Computed values

Calculations on orthorhombic CaSeS (space group Cmcm, orthorhombic) with DFT-LDA yield a volume of 22.7 Å³/atom. Calculations on rhombohedral NaSbSe₂ (space group R3̄m, rhombohedral) with DFT (PBEsol) yield a volume of 25.3 Å³/atom. Calculations on ZrTiGe (space group I4/mmm) with hybrid DFT (HSE06) yield a volume of 17.9 Å³/atom. Calculations on monoclinic Cu₂InYTe₄ (space group P2/m, monoclinic) with optPBE-vdW yield a volume of 28.9 Å³/atom. Calculations on ZrSi2Ge3 (space group P3m1) with MS-B86bl (remark: doubtful: the cell isn't fully relaxed) yield a volume of 23.9 Å³/atom. Calculations on tetragonal GaYO₂Te (space group P4mm, tetragonal) with DFT (r2SCAN) yield a volume of 18.1 Å³/atom. Calculations on orthorhombic PbCsBr₃ (space group Pnma, orthorhombic) (-1.2% uniaxial strain along [100]) with DFT-LDA yield a volume of 34.1 Å³/atom. Measurements on unstrained PbCsBr3 (Pnma) find a volume of 39.66 Å³/atom (293 K, diffraction). Calculations on tetragonal BaSiN₂ (space group I4̄2d, tetragonal) (+0.8% biaxial strain in the (110) plane) with PET-OMat-S (machine-learned potential) yield a volume of 14.9 Å³/atom. When unstrained BaSiN2 (Cmce) is measured, the volume is 15.09 Å³/atom (150 K, diffraction). With DFT (PBEsol), we obtain for wolframite-type ScNbO4 (space group P2/c) (+1% uniaxial strain along [001]) a volume of 11.6 Å³/atom. With optB88-vdW, we obtain for trigonal AlAsSiSe (space group P3m1, trigonal) a volume of 24.5 Å³/atom. With DFT (r2SCAN), we obtain for monoclinic ordered Si₀.₅Ge₀.₅ (space group P2₁, monoclinic) (-1% uniaxial strain along [100]) a volume of 19.4 Å³/atom. Calculations on hexagonal PtSrO₃ (space group P6₃mc, hexagonal) with hybrid DFT (HSE06) yield a volume of 14.7 Å³/atom. With vdW-DF2, we obtain for tetragonal Cd₂Rb₃Cl₇ (space group I4/mmm, tetragonal) a volume of 32.0 Å³/atom. With DFT (r2SCAN), we obtain for HgTe (space group F-43m) (-4.5% biaxial strain in the (001) plane) a volume of 34.4 Å³/atom. Measurements on unstrained HgTe (F-43m) find a volume of 33.70 Å³/atom (diffraction). Calculations on B2NP (space group R3m) (-0.75% biaxial strain in the (0001) plane) with hybrid DFT (HSE06) yield a volume of 8.5 Å³/atom. With DFT (PBEsol), we obtain for rhombohedral GaIr₃Gd₂ (space group R3̄m, rhombohedral) a volume of 17.6 Å³/atom. Calculations on cubic Ag₃HfS₄ (space group P4̄3m, cubic) with HISS yield a volume of 29.4 Å³/atom. With DFT (PBEsol), we obtain for monoclinic Gd₂Si₂O₇ (space group C2/m, monoclinic) (at 20 GPa) a volume of 11.3 Å³/atom. In the lab, Gd2Si2O7 (P-1) at ambient pressure shows a volume of 12.29 Å³/atom (diffraction). With DFT (PBEsol), we obtain for SrCu2Ge2 (space group I4/mmm) a volume of 18.0 Å³/atom. With DFT (PBEsol), we obtain for orthorhombic WMoB (space group Cmcm, orthorhombic) a volume of 12.0 Å³/atom. With DFT (PBEsol), we obtain for trigonal KNaSeS (space group P3m1, trigonal) a volume of 27.6 Å³/atom. Calculations on monoclinic Cd₂Ge₂PSbAs₂ (space group C2, monoclinic) with DFT (PBEsol) yield a volume of 25.6 Å³/atom. With PET-MAD-S 1.6 (machine-learned potential), we obtain for orthorhombic Ca₃SiO (space group Imma, orthorhombic) (+1% biaxial strain in the (001) plane) a volume of 21.0 Å³/atom. In the lab, unstrained Ca3SiO (Pnma) shows a volume of 20.98 Å³/atom (diffraction). Calculations on ilmenite TiCoO₃ with PET-OMat-S (machine-learned potential) yield a volume of 10.5 Å³/atom. When TiCoO3 (R-3) is measured, the volume is 10.31 Å³/atom (diffraction). With HISS, we obtain for tetragonal InAlCu₄Sc₆ (space group I4/mmm, tetragonal) a volume of 18.6 Å³/atom. With optB88-vdW, we obtain for CaMgAsBr (space group P4/nmm) a volume of 25.2 Å³/atom. Calculations on monoclinic YLa₂K₃Te₆ (space group C2/m, monoclinic) with DFT (PBEsol) yield a volume of 36.6 Å³/atom. Calculations on tetragonal Al₂InP₃ (space group I4̄m2, tetragonal) with PET-OMAD-S (machine-learned potential) yield a volume of 22.0 Å³/atom. Calculations on orthorhombic Be₂AsN₃ (space group Cmc2₁, orthorhombic) with DFT (r2SCAN) yield a volume of 8.6 Å³/atom. Calculations on TaCr2 (space group Fd-3m) (-2% uniaxial strain along [111]) with hybrid DFT (HSE06) yield a volume of 13.4 Å³/atom. When unstrained TaCr2 (P63/mmc) is measured, the volume is 14.11 Å³/atom (diffraction). Calculations on CsCl-type PdSc with DFT (PBEsol) yield a volume of 17.4 Å³/atom. As measured, PdSc (Pm-3m) has a volume of 17.69 Å³/atom (diffraction). Calculations on TiCrRu5Ir (space group Amm2) (at 8 GPa) with r²SCAN+SOC yield a volume of 13.3 Å³/atom.